Calculated properties

## Tl2PbTeBr2 (I4/mmm, #139)
hybrid DFT (HSE06) results
calculated energy gap: 1.80 eV

## InGaS3 (R3m)
hybrid DFT (HSE06) results
calculated energy gap: 1.96 eV
expt.: InGaS3 (P61): band gap = 2.73 eV (imaging spectroscopic ellipsometry)

## LiNiF4 (P-421m, #113)
hybrid DFT (HSE06) results
calculated energy gap: 3.63 eV

## Hf5Sn2Te3Se9 (Cm, #8)
hybrid DFT (HSE06) results
calculated energy gap: 0.33 eV

## NaLi2NbO4 (Pc, #7), spin polarization neglected
DFT (r2SCAN) results
calculated energy gap: 5.44 eV

## SrTa4O11 (P6322, #182)
hybrid DFT (HSE06) results
calculated energy gap: 5.12 eV

## Sr2FeSbO6 (C2/m)
hybrid DFT (HSE06) results
calculated energy gap: 3.55 eV

## NaCl-type NdN
DFT-PBE results
remark: 4f levels left out
calculated energy gap: 0.00 eV